DFT results

Q: What does LDA give for Fe2CoPt [Immm] (remark: doubtful: it includes the strain energy of another functional's geometry)?
A: The formation energy per atom is 0.10 eV atom⁻¹.

Task: estimate the SevenNet-l3i5 (machine-learned potential) result for orthorhombic HfPdSi [Pnma, No. 62].
Answer: volume per atom 16.3 Å3/atom
In experiments on HfPdSi (Pnma), the volume is 16.05 Å³/atom (diffraction).